Task: estimate the PBE+D3(BJ) result for tantalum(IV) selenide (TaSe₂) (P6₃/mmc, No. 194).
Answer: volume 21.4 Å³/atom
Experiment gives TaSe2 (P63/mmc) a volume of 21.58 Å³/atom (diffraction).

Q: What does HSE06 give for Al₅P₃As₂ (112̄0) (R3m, No. 160) (t_film = 4.0 Å)?
A: The electron affinity is 3.48 eV.

Task: estimate the PBE result for La2YNbO7 (Ama2).
Answer: hole mass (harmonic mean over directions) 1.717 m_e

Q: What does PBEsol give for AlVC₂ (101̄0) (P6₃mc, No. 186) (t_film = 14.3 Å)?
A: The ionization energy is 5.18 eV.

Q: What does PBE0 give for an atomically thin sheet of Sn₂S₃Se (C2/m, No. 12) (1 ML)?
A: The theoretical band gap is 2.46 eV.

Q: What does r2SCAN give for Ta₂NbGe₆ (C222, No. 21)?
A: The mean distance from Nb to its 10 nearest neighbours is 2.792 Å.

Q: What does PBE give for rhombohedral BiFeO3 (R3c) (remark: doubtful)?
A: The theoretical widest gap near the Fermi level is 1.042 eV and the theoretical gap between filled and empty levels is 1.042 eV.

Task: estimate the PBEsol result for PdCdO₃ (010) (Cc, No. 9) (t_film = 7.1 Å).
Answer: surface energy 0.52 J/m2

Q: What does MACE-MPA-0+D3(BJ) (machine-learned potential) give for a neutral Al vacancy (V_Al) in InGaAlAs₃ (Imm2, No. 44) (30 atoms per supercell, pure elements as reference)?
A: The defect formation energy is 2.73 eV.

Q: What does optB88-vdW give for FeNi₄ (100) (C2/m, No. 12) (t_film = 7.2 Å) (remark: doubtful: it includes the strain energy of another functional's geometry)?
A: The surface energy is 2.72 J/m2.

Task: estimate the PBEsol result for Al₂PAs (112̄0) (R3m, No. 160) (t_film = 3.9 Å).
Answer: ionization energy 5.85 eV

Task: estimate the PBE result for a neutral As vacancy (V_As) in In₂NAs (R3m, No. 160) (52-atom supercell).
Answer: density of states within about 0.4 eV of the Fermi level 0.163 states/eV per atom